Within r2SCAN meta-GGA, Zn₃Sb₂ (zinc antimonide) (#12) (-1.2% biaxial strain in the (010) plane) is found to have a unit-cell edge length a of 16.31 Å, a lattice constant b of 4.466 Å, a c-axis lattice parameter of 7.531 Å, a mass per unit volume of 5.862 g/cm^3, a mean NN distance of 2.563 Å and a distance from antimony to the closest atom in its first coordination shell of 2.578 Å. As measured, unstrained Zn3Sb2 (orthorhombic) has a density of 6.33 g/cm³.
Fe₅Si (iron silicide) (#65) was studied in GGA-PBEsol, where its unit-cell edge length a equals 2.788 Å, its lattice constant b equals 11.79 Å, its c-axis lattice parameter equals 3.882 Å, its mass per unit volume equals 7.995 g/cm^3 and its mean NN distance equals 2.390 Å.
MnZn₆Ga₆ intermetallic (#12) was studied in r2SCAN meta-GGA, where its unit-cell edge length a equals 10.42 Å, its lattice constant b equals 7.418 Å, its c-axis lattice parameter equals 7.124 Å, its mass per unit volume equals 6.994 g/cm^3, its mean NN distance equals 2.657 Å and its lattice parameter β (conventional cell) equals 131.7 °.
TiPtS₄ (titanium platinum sulfide) (#10) (at 1.5 GPa) was studied in r2SCAN+D3(BJ), where its unit-cell edge length a equals 5.488 Å, its lattice constant b equals 3.471 Å, its c-axis lattice parameter equals 5.794 Å, its mass per unit volume equals 5.586 g/cm^3, its mean NN distance equals 2.397 Å and its avg. NN distance at the S site (3 neighbors) equals 2.408 Å.
Within GGA-PBEsol, Mn₃FeCo₂Ni₆ intermetallic (#25) (+2% biaxial strain in the (001) plane) is found to have a unit-cell edge length a of 3.615 Å, a lattice constant b of 5.001 Å, a c-axis lattice parameter of 7.338 Å, a mass per unit volume of 8.645 g/cm^3, a mean NN distance of 2.415 Å and a distance from cobalt to the closest atom in its first coordination shell of 2.363 Å.
Within r2SCAN meta-GGA, In₃NAs₂ (#156) (at 3 GPa) is found to have a unit-cell edge length a of 3.993 Å, a c-axis lattice parameter of 19.95 Å, a mass per unit volume of 6.129 g/cm^3, a mean NN distance of 2.381 Å, a distance from indium to the closest atom in its first coordination shell of 2.147 Å and a longest In bond length in the first coordination shell of 2.611 Å.
Within r2SCAN+D3(BJ), V₂CAs₂ (#166) (-1.5% biaxial strain in the (0001) plane) is found to have a unit-cell edge length a of 2.924 Å, a c-axis lattice parameter of 28.93 Å, a mass per unit volume of 6.133 g/cm^3, a mean NN distance of 2.244 Å, a distance from arsenic to the closest atom in its first coordination shell of 2.581 Å and a longest As bond length in the first coordination shell of 2.581 Å.
Within r2SCAN meta-GGA, MnFeGe (manganese iron germanide) (#59) (at 8 GPa) is found to have a unit-cell edge length a of 3.052 Å, a lattice constant b of 3.828 Å, a c-axis lattice parameter of 6.499 Å, a mass per unit volume of 8.024 g/cm^3, a mean NN distance of 2.412 Å and a distance from manganese to the closest atom in its first coordination shell of 2.423 Å.
Within r2SCAN meta-GGA, Ag₃P₁₁ (silver phosphide) (#8) (+2% biaxial strain in the (100) plane) is found to have a unit-cell edge length a of 13.01 Å, a lattice constant b of 7.726 Å, a c-axis lattice parameter of 6.757 Å, a mass per unit volume of 3.743 g/cm^3, a mean NN distance of 2.267 Å and a distance from phosphorus to the closest atom in its first coordination shell of 2.188 Å. Experimentally, unstrained Ag3P11 (monoclinic, Cm) has a density of 3.88 g/cm³ (X-ray density, X-ray diffraction).
Within r2SCAN+rVV10, Sb₄Se₄TeS (#12) is found to have a unit-cell edge length a of 19.68 Å, a lattice constant b of 4.055 Å, a c-axis lattice parameter of 6.983 Å, a mass per unit volume of 5.781 g/cm^3, a mean NN distance of 2.822 Å and a lattice parameter β (conventional cell) of 97.09 °.
C₃H₆Cl₆Si₃ (#2) (at 0.5 GPa) was studied in r2SCAN+D3(BJ), where its unit-cell edge length a equals 6.140 Å, its lattice constant b equals 8.001 Å, its c-axis lattice parameter equals 12.42 Å, its mass per unit volume equals 1.955 g/cm^3, its mean NN distance equals 1.539 Å and its distance from silicon to the closest atom in its first coordination shell equals 1.849 Å. Experimentally, C3H6Cl6Si3 (P-1) has a = 6.269, b = 8.241, c = 12.869 Å (single crystal, 293 K, single-crystal X-ray diffraction, on the paper's own axes).
KLaSSe (R3m) was studied in GGA-PBEsol, where its unit-cell edge length a equals 4.311 Å, its c-axis lattice parameter equals 22.16 Å, its mass per unit volume equals 4.037 g/cm^3 and its mean NN distance equals 3.007 Å.